Simulation summary

r²SCAN+D4 predicts that ThTeF₂ (space group No. 26) has a formation energy of -3.3 eV atom⁻¹.

r²SCAN+rVV10 gives the Zr-Re-Cu compound Zr₂ReCu (space group No. 225) a formation energy of -0.2 eV atom⁻¹.

r2SCAN predicts that K2ThH6 (space group P-62m) has a formation energy of -0.4 eV atom⁻¹.

PBEsol gives lanthanum copper silicide (LaCuSi) (space group No. 194) a formation energy of -0.6 eV atom⁻¹.

r2SCAN predicts that calcium lanthanum niobium oxide (Ca₂LaNbO₆) (space group No. 146) has a formation energy of -3.4 eV atom⁻¹.

r2SCAN predicts that CaY4Pd2Bi (space group I4/mcm) has a formation energy of -0.8 eV atom⁻¹.

r²SCAN+U+rVV10 predicts that FeMoO₄Cl (space group No. 129) has a formation energy of -1.7 eV atom⁻¹.

HSE06 gives Be4Te3Se (space group Pmn21) a formation energy of -0.6 eV atom⁻¹.

r2SCAN gives scandium tin oxide (Sc₄Sn₃O₁₂) (space group No. 2) a formation energy of -2.9 eV atom⁻¹.

r²SCAN+rVV10 predicts that LaPdBi (space group P63/mmc) has a formation energy of -1.0 eV atom⁻¹.

r2SCAN gives titanium tin hydride (Ti₅Sn₃H₈) (space group No. 123) a formation energy of -0.4 eV atom⁻¹.

PBE gives CaBe2Ge2-type LaNi₂As₂ a formation energy of -0.9 eV atom⁻¹.

r²SCAN+rVV10 gives cubic CdO₂ a formation energy of -0.7 eV atom⁻¹.

r²SCAN+rVV10 gives cesium copper iodide (CsCu₂I₃) (space group No. 63) a formation energy of -0.7 eV atom⁻¹.

rev-vdW-DF2 gives Ca2HgBr6 (space group C2/m) a formation energy of -1.5 eV atom⁻¹.

r²SCAN+rVV10 predicts that CaLa₄N₄H (space group No. 87) has a formation energy of -1.4 eV atom⁻¹.

r2SCAN predicts that K₂SiTeO₆ (space group No. 146) has a formation energy of -1.9 eV atom⁻¹.

r2SCAN predicts that LiAl₃B₂O₈ (space group No. 26) has a formation energy of -3.0 eV atom⁻¹.

PBE gives Cu₃Sb₄S₈ (space group No. 6) a formation energy of -0.2 eV atom⁻¹.

r²SCAN+rVV10 predicts that rhombohedral perovskite CsGeI₃ has a formation energy of -0.9 eV atom⁻¹.

r²SCAN+rVV10 gives cesium rhodium zinc arsenide (Cs₃Rh₄Zn₂As₆) (space group No. 139) a formation energy of -0.6 eV atom⁻¹.

r2SCAN gives sodium lithium oxide (NaLi₃O₂) (space group No. 115) a formation energy of -1.7 eV atom⁻¹.

r2SCAN predicts that the Gd-Pd-Zn compound GdPdZn (space group No. 189) has a formation energy of -0.7 eV atom⁻¹.

r²SCAN+rVV10 predicts that rocksalt LaN (space group No. 225) has a formation energy of -1.6 eV atom⁻¹. Experiment gives it a formation enthalpy of -71.5 kcal/mol (298 K).

r²SCAN+rVV10 gives the Pt-Au compound Pt₅Au (space group No. 123) a formation energy of 0.0 eV atom⁻¹.

r²SCAN+rVV10 gives potassium iodide (KI) (space group No. 63) a formation energy of -1.7 eV atom⁻¹. When KI (Fm-3m) is measured, the formation enthalpy is -327.9 kJ/mol (compiled standard enthalpy).

r²SCAN+rVV10 gives Li3YSb2 (space group P-3m1) a formation energy of -1.0 eV atom⁻¹.

r2SCAN gives the Ba-Pd compound BaPd₃ (space group No. 166) a formation energy of -0.5 eV atom⁻¹.

r²SCAN+rVV10 gives lithium neptunium oxide (LiNpO₄) (space group No. 14) a formation energy of -2.6 eV atom⁻¹.

r²SCAN+rVV10 gives lithium zirconium platinum antimonide (Li₂ZrPtSb₂) (space group No. 115) a formation energy of -0.7 eV atom⁻¹.

r2SCAN predicts that Li₂SnTeO₆ (space group No. 5) has a formation energy of -1.7 eV atom⁻¹.

r²SCAN+rVV10 gives rocksalt SrTe a formation energy of -2.0 eV atom⁻¹.